GGA-PBEsol run on ordered Hf0.5Ti0.5Te2 (I-4m2, #119) finished: bulk modulus B = 37 GPa
GGA-PBEsol run on LaPdZn2Si (I4mm, #107) finished: bulk modulus B = 100 GPa
PET-OMat-S (machine-learned potential) run on TaFeIrAl (F-43m, #216) finished: bulk modulus B = 234 GPa
MACE-MPA-0 (machine-learned potential) run on Sc2MgSi2 (P4/mbm) finished: bulk modulus B = 92 GPa
GGA-PBEsol run on Nb4Cu3 (P6/mmm) finished: bulk modulus B = 188 GPa
GGA-PBEsol run on MoP (Pnma, #62) finished: bulk modulus B = 222 GPa [measured: MoP (WC-type hexagonal, P-6m2): bulk modulus = 213 GPa (powder, 300 K, high-pressure synchrotron XRD)]
SOGGA run on MgGeF6 (Fm-3m, #225) finished: bulk modulus B = 85 GPa
SevenNet-l3i5 (machine-learned potential) run on Sc2CrN3 (I4/mmm, #139) (remark: not the ground state) finished: bulk modulus B = 155 GPa
PET-OMAD-S (machine-learned potential) run on ordered MoGe0.4Si0.6 (P4/mmm, #123) finished: bulk modulus B = 207 GPa
GGA-PBEsol run on Mg5Ti3 (I4/mmm, #139) finished: bulk modulus B = 63 GPa
PET-OMAD-S (machine-learned potential) run on Ba3PdAs4 (Immm, #71) finished: bulk modulus B = 48 GPa
GGA-PBEsol run on BaVBiO6 (P312, #149) finished: bulk modulus B = 83 GPa
GGA-PBEsol run on BaMgZn2 (Fm-3m) finished: bulk modulus B = 35 GPa
MACE-MPA-0 (machine-learned potential) run on ZrIn6 (Fm-3m, #225) finished: bulk modulus B = 58 GPa
GGA-PBEsol run on HfPtPdAg (I-4m2) finished: bulk modulus B = 196 GPa
GGA-PBEsol run on Hg2SnPbP4 (I-4) finished: bulk modulus B = 62 GPa
rVV10 run on ordered Zr0.5Ti0.5Se2.5S0.5 (Pm, #6) finished: bulk modulus B = 37 GPa
GGA-PBEsol run on AlB3As4 (R3m, #160) finished: bulk modulus B = 109 GPa
PET-OMat-S (machine-learned potential) run on Ti3Pt3Ge2Si (P3m1, #156) finished: bulk modulus B = 159 GPa
GGA-PBEsol run on Ba2Ca3Ge (R-3m, #166) finished: bulk modulus B = 19 GPa
vdW-DF2 run on ordered K0.5Rb0.5GaF3 (P1, #1) finished: bulk modulus B = 23 GPa
PET-OMat-S (machine-learned potential) run on Mo6PtGa (Pm-3, #200) finished: bulk modulus B = 222 GPa
r²SCAN run on SrPdSi3 (I4mm, #107) finished: bulk modulus B = 93 GPa
GGA-PBEsol run on TaPd2Al (P4/mmm, #123) finished: bulk modulus B = 201 GPa
r2SCAN+rVV10 run on Hf2SnSe4Te2 (P3m1) finished: bulk modulus B = 31 GPa
PET-MAD-S 1.6+D3(BJ) (machine-learned potential) run on LaAlS2 (P2_1/m, #11) finished: bulk modulus B = 59 GPa
PET-OMat-S (machine-learned potential) run on Sc3Zr (P4/mmm, #123) finished: bulk modulus B = 57 GPa
r²SCAN run on PbGe4SSe4 (R3m, #160) finished: bulk modulus B = 34 GPa
PET-OMAD-S (machine-learned potential) run on ordered Rb0.75K0.25I2 (Cm, #8) finished: bulk modulus B = 8 GPa
MACE-MPA-0 (machine-learned potential) run on CaCoAlSi2 (I-4m2, #119) finished: bulk modulus B = 110 GPa
SevenNet-l3i5 (machine-learned potential) run on TiSi3C4 (Pmm2) finished: bulk modulus B = 182 GPa
PET-OMat-S (machine-learned potential) run on MnBi2 (Pnnm, #58) (remark: not the ground state) finished: bulk modulus B = 52 GPa